According to r2SCAN meta-GGA, Al<sub>6</sub>Rh<sub>2</sub>IrCo<sub>2</sub>Ru [Pmm2] has an energy of formation of -0.88 eV/atom.

Measurements on Hf3S5Se (alloy, P-3m1) find a band gap of 1.73 eV (300 K, optical absorption edge). According to rev-vdW-DF2, Hf<sub>3</sub>S<sub>5</sub>Se [Cm] has a computed smallest direct gap of 0.918 eV.

At the PET-OMat-S (machine-learned potential) level, β-V<sub>2</sub>Zn<sub>2</sub>O<sub>7</sub> (+3.6% shear, axes [010] and [100]) shows an energy relative to the unstrained cell of -5.571 meV/atom and a shear stress of -0.880 GPa.

At the HSE06 hybrid DFT level, In<sub>2</sub>La<sub>4</sub>O [I4/mmm] shows a volume of 30.3 Å³/atom.

At the SevenNet-0 (machine-learned potential) level, CaMgAu4 [F-43m] shows a volume of 20.8 Å³/atom.

According to rVV10, C<sub>4</sub>HN<sub>5</sub> [P2<sub>1</sub>/c] has a computed band gap of 3.79 eV.

At the LAK level, Ge<sub>6</sub>Si<sub>3</sub>C [R3m] ((0001)-plane biaxial strain: +2.4%) shows a density of states within about 0.2 eV of the Fermi level of 0.056 states/eV per atom.

According to MS-B86bl, Hg<sub>3</sub>Pd<sub>4</sub>Ta<sub>2</sub> [C2/m] has an energy of formation of -0.10 eV/atom.